Simulation summary

A nanosheet of beta-InSe (space group P63/mmc, No. 194) (1 ML) was studied in PBE0@PBE, where its electron affinity equals 3.81 eV. In the lab, InSe (layered, R3m) shows an electron affinity of 4.45 eV (few layers). monoclinic ordered As2S1.5Se1.5 (space group Cm, No. 8) was studied in PBE+D3(BJ), where its lattice constant a equals 13.02 Å, its lattice constant b equals 3.663 Å, its lattice constant c equals 9.157 Å, its density equals 4.837 g/cm³, its mean distance to the nearest neighbour equals 2.441 Å and its β of the conventional cell equals 96.01 °. As measured, As2S1.5Se1.5 (amorphous) has a density of 3.92 g/cm³. A Se-on-As substitution in wurtzite BAs ((0001)-oriented, in-plane biaxial strain of -2%, 1 of 18 sites doped) was studied in MACE-MPA-0 (machine-learned potential), where its substitution energy equals 0.49 eV. A (0001)-oriented surface of hcp Ti (thickness t = 6.8 Å) was studied in optB88-vdW (remark: doubtful: it includes the strain energy of another functional's geometry), where its surface energy equals 2.14 J/m². In the lab, Ti (P63/mmc) shows a mean surface energy of 1.7 J/m².